DFT results

[r2SCAN] hexagonal Al4SiC4: volume = 11 Å³ per atom [expt.: volume = 11.20 Å³/atom (298 K, diffraction)]
[r2SCAN+rVV10] ordered CdSe0.2S0.8 (R3m): volume = 26 Å³ per atom
[r2SCAN] CaBiRu2O7 (Fd-3m), random alloy: volume = 12 Å³ per atom
[r2SCAN+rVV10] Br7 F1 Pu3 (Cm): volume = 34 Å³ per atom
[r2SCAN+rVV10] GaAsS4 (P21/c): volume = 24 Å³ per atom
[r2SCAN] B2 O5 Sr2 (P2_1/c): volume = 14 Å³ per atom [expt.: volume = 13.56 Å³/atom (diffraction)]
[r2SCAN] Ba2 Ni1 O4 (I4/mmm): volume = 15 Å³ per atom
[r2SCAN] Al0.25Sc0.75B2 (P6/mmm), random alloy: volume = 10 Å³ per atom